Computed values

According to DD-r2SCANH, Ba2InTaO6 (Fm-3m) has a computed smallest valence-to-conduction band gap at the same k-point of 6.716 eV.

At the DFT (PBEsol) level, SrGeSn2O6 (Imm2) shows a long-wavelength refractive index n∞ averaged over polarisation directions of 2.278.

According to r2SCAN meta-GGA, PtGe (P213) has a ΔHf of -0.27 eV/atom. In experiments on PtGe (Pnma), the formation enthalpy is -0.47 eV per atom (by direct synthesis calorimetry).

At the r2SCAN+D4 level, Cu2ZnSiS2Se2 (Fmm2) (remark: doubtful: it includes the strain energy of another functional's geometry) shows a ΔHf of -0.59 eV/atom.

At the DFT (PBEsol) level, MgYPdAu (F-43m) shows a mean atomic volume of 19.2 Å³/atom.

According to DFT (PBEsol), CdZn4O5 (I4/mmm) (on the lattice of MgZn4O5) (remark: doubtful: the gap is so narrow that the bands may be crossed or inverted) has a computed band gap of 0.05 eV.

According to PET-OMat-S (machine-learned potential), InGaAl2N4 (P-42m) (biaxial ε∥ = +1.6%, (110) plane) has a mean atomic volume of 12.4 Å³/atom.

According to HSE06 hybrid DFT, HgZn4Te5 (I-4m2) (at p = 8 GPa) has a computed band gap of 2.11 eV.

At the DFT (PBEsol) level, AgAl2O3I (Cm) (remark: without LO-TO splitting) shows an ω_max(Γ) of 861 1/cm.

At the r2SCAN meta-GGA level, RbAg2RhF6 (R-3) (biaxial ε∥ = -0.8%, (11-20) plane) shows a mean atomic volume of 16.4 Å³/atom.

At the DFT (PBEsol) level, lithium hexafluorostannate (P-31m) shows an εs of 7.3.

According to r2SCAN meta-GGA, LuNbS2O2 (C2) has a ΔHf of -2.32 eV/atom.